When CsS₂Sc in I4̄2d is calculated with HSE, the computed direct band gap is 3.95 eV, the ρ is 2.95 g/cc and the formation energy with respect to competing phases is 84 meV per atom.
When CsAlCl4 in I4/mcm is calculated with HSE, the computed direct band gap is 6.62 eV.
We ran a learned potential, on a structure that the potential relaxed and DFT didn't on TlHgAuSe2 in P2/c and found that its V_MLIP (MLIP-relaxed geometry, not DFT-relaxed) is 26.62 Å³ per atom, its formation energy from a machine-learning potential on its own relaxed structure without DFT relaxation is -0.184 eV atom⁻¹ and its energy relative to competing phases from a machine-learning potential, on a geometry optimized with the potential but not with DFT is 55 meV per atom.
We ran r²SCAN on AcEr₆Ir₂Po₂ in Imm2 (remark: 4f levels left out) and found that its computed band gap E_g is 0.0 eV.
When Al₃Mo₂Ti₃ in Pn3̄m is calculated with GGA-PBE, the magnetization M is 0.0 μB/atom.
We ran r²SCAN on Lu5Bi3 in P63/mcm and found that its formation energy from the elements is -0.6 eV atom⁻¹.
We ran r2SCAN+rVV10 on Mn2Be4C3 in P-3m1 and found that its computed band gap E_g is 0.0 eV.
We ran r²SCAN on Zn2TaN3 in Cmc21 and found that its magnetization M is 0.0 μB/atom.
When CuTaS3 in Pnma is calculated with HSE, the computed direct band gap is 1.05 eV. When it is measured, the band gap is 1.24 eV (photoluminescence).
We ran r2SCAN+rVV10 on Gd₂IMn₂ in Cmcm and found that its average volume per atom is 26 Å³ per atom.
We ran r²SCAN on LiNi₂Sb₂Ta in R3m and found that its magnetization M is 0.0 μB/atom.
When rhombohedral bismuth telluride is calculated with r2SCAN+rVV10, the average volume per atom is 35 Å³ per atom. In the lab, Bi2Te3 (R-3m) shows a volume of 33.95 Å³/atom (diffraction).
When LiMnGe2O6 in C2/c (substrate: sapphire(0001)) is calculated with r²SCAN, the lattice-mismatch strain for the best simple fit to an α-Al2O3(0001) substrate is 6.4 % and the minimum lattice-matching area on a sapphire(0001) substrate at 2% tolerance is 196 Å².
When Br₆Cu₂Sn in C2/m is calculated with r2SCAN+rVV10, the computed band gap E_g is 0.4 eV.
We ran r2SCAN+rVV10 on Ba2BiSbO6 in R-3 and found that its magnetization M is 0.0 μB/atom.
When BaMnS₅Y₂ in I4/mcm is calculated with r²SCAN, the formation energy from the elements is -2.1 eV atom⁻¹.
We ran r²SCAN on pentalithium aluminate (Li₅AlO₄) in Pmmn and found that its computed band gap E_g is 5.8 eV.
When HB3O5 in Pc is calculated with GGA-PBE, the magnetization M is 0.0 μB/atom.
We ran r2SCAN+rVV10 on KPZn in P6₃/mmc and found that its magnetization M is 0.0 μB/atom.
When NaBe(CO3)(OH) in P21 is calculated with HSE, the computed band gap E_g is 7.0 eV.
We ran GGA-PBE on sodium lutetium sulfide (NaLuS₂) in R3̄m (compare: mixture) and found that its E_g (PBE) is 2.32 eV.
When BaHf(BO3)2 in R-3 is calculated with r²SCAN, the shear modulus is 43 GPa and the tensile modulus is 113 GPa.
When Bi₃I₂LiO₄ in Amm2 is calculated with HSE, the computed band gap E_g is 2.7 eV.
When gallium(I) bromide (GaBr) in Fm3̄m is calculated with r2SCAN+rVV10, the average volume per atom is 30 Å³ per atom.